{"compound": "Al2 Bi1 O6 Ru1", "space_group": "R3", "method": "vdW-DF-cx", "largest spin moment on one atom [μB]": 0.744}
{"compound": "Cr3 Si1", "space_group": "Pm-3n", "method": "LDA", "density of states within about 0.4 eV of the Fermi level [states/eV per atom]": 0.708}
{"compound": "Ga2 In1 Sb3", "space_group": "Imm2", "system": "(1 0 0) slab, 4.4 Å thin film", "method": "PBE", "electron affinity [eV]": 3.55}
{"compound": "Al2 As1 P1", "space_group": "P-4m2", "system": "germanium replacing arsenic, substitution level 1/8", "method": "PBE+D3(BJ)", "computed widest gap near the Fermi level [eV]": 0.923, "computed gap between filled and empty levels [eV]": 0.000}
{"compound": "Y3Pd4", "space_group": "R-3", "system": "Ni substituting for Pd (site 2 of 3), 1 in 16", "method": "r²SCAN", "substitution energy [eV]": 1.26}
{"compound": "α-quartz SiO2", "system": "(0001) slab, 5.5 Å thin film", "method": "PBEsol", "mean distance to the nearest neighbour [Å]": 1.586, "distance between the film's outermost nuclei [Å]": 4.516, "shortest distance between two atoms [Å]": 1.530}
{"compound": "wurtzite BP", "system": "(10-10) slab, 11.0 Å thin film", "method": "AM05", "remark": "doubtful: it includes the strain energy of another functional's geometry", "surface energy [J/m²]": 1.73}
{"compound": "Al2 In1 N5 Sc2", "space_group": "Cm", "method": "PBE", "lattice constant a [Å]": 10.25, "lattice constant b [Å]": 3.085, "lattice constant c [Å]": 7.661}
{"compound": "Al1 Cu2 Ti1", "space_group": "P4mm", "method": "EAM (force field)", "remark": "doubtful: it relaxed to a cell whose proportions differ from the given one's by over 8%", "volume [Å³ per atom]": 14.7, "experimental value": "Al1 Cu2 Ti1 (Fm-3m): volume = 13.66 Å³/atom (diffraction)"}
{"compound": "Al2 As2 In1 P1", "space_group": "I-4m2", "system": "(1 0 0) slab, 10.1 Å thin film", "method": "PBEsol", "electron affinity [eV]": 4.55}
{"compound": "Mg1 O4 Zn3", "space_group": "Pm-3m", "method": "PBE0@PBE", "computed band gap [eV]": 3.48, "experimental value": "Mg1 O4 Zn3 (alloy, P63mc): band gap = 3.83 eV (film, optical absorption)"}
{"compound": "Br2 Cu1 Ga1 I2", "space_group": "C2/m", "method": "PBE+D3(BJ)", "formation energy [eV per atom]": -0.63}
{"compound": "Tl", "space_group": "P63/mmc", "system": "(0001) surface, 8.3 Å film", "method": "r²SCAN", "work function [eV]": 3.68, "experimental value": "Tl (P63/mmc): work function = 3.84 eV (contact potential difference)"}
{"compound": "chalcopyrite CuGaSe2", "space_group": "I-42d", "system": "(110) surface, 10.0 Å film", "method": "PBEsol+U", "remark": "doubtful: it includes the strain energy of another functional's geometry", "surface energy [J/m²]": 0.43}
{"compound": "N1 Na1 O2", "space_group": "Imm2", "system": "neutral vacant oxygen site, 32-atom supercell, referenced to the pure elements", "method": "PBEsol", "formation energy [eV]": 2.98}
{"compound": "B1 MgO", "system": "(0 0 1) slab, 8.4 Å thin film", "method": "SCAN", "remark": "doubtful: it includes the strain energy of another functional's geometry", "surface energy [J/m²]": 1.16, "experimental value": "surface energy = 1.2 J/m² (rock-salt, (001) face)"}
{"compound": "zinc-blende GaN", "space_group": "F-43m", "system": "(110) surface, 7.9 Å film", "method": "SevenNet-l3i5 (machine-learned potential)", "surface energy [J/m²]": 1.67}
{"compound": "C5 Hf2 Nb1 Ti2", "space_group": "Imm2", "method": "MACE-MPA-0 (machine-learned potential)", "shear modulus (Hill average) [GPa]": 189.2, "Young's modulus (Hill average) [GPa]": 458.3, "Poisson's ratio (Hill average)": 0.211, "longitudinal speed of sound in a polycrystal [km/s]": 7.665, "transverse speed of sound in a polycrystal [km/s]": 4.640, "elastic Debye temperature [K]": 677.6}
{"compound": "N4 Ti7 Zr1", "space_group": "Amm2", "system": "neutral vacant nitrogen site (site 2 of 3), cell size N_atoms = 24", "method": "PBE", "mean outward shift of the defect site's first shell of neighbours [Å]": 0.033, "largest shift of a host atom [Å]": 0.099}
{"compound": "Ga1 S1", "system": "cadmium replacing gallium in a sheet, substitution level 1/18", "method": "PBE0@PBE", "remark": "doubtful", "ionization energy [eV]": 6.97}
{"compound": "vacancy-ordered double perovskite Cs2SnBr6", "space_group": "Fm-3m", "system": "(111) surface, 18.7 Å film", "method": "PBE", "ionization energy [eV]": 6.22}
{"compound": "HfSiC2", "space_group": "R3m", "system": "Bi substituting for Hf, under +2.25% of biaxial strain in the (0001) plane (on the ordered crystal's own axes), 1 in 7", "method": "LDA", "remark": "doubtful: it includes the strain energy of another functional's geometry", "substitution energy [eV]": 4.04}
{"compound": "Au1 Cu1 Sn1", "space_group": "I4/mmm", "system": "(1 0 0) slab, 8.1 Å thin film", "method": "PET-OMat-S (machine-learned potential)", "surface energy [J/m²]": 0.75}
{"compound": "lithium niobite (LiNbO2)", "method": "MACE-MPA-0+D3(BJ) (machine-learned potential)", "volume [Å³ per atom]": 9.8, "experimental value": "volume = 9.66 Å³/atom (diffraction)"}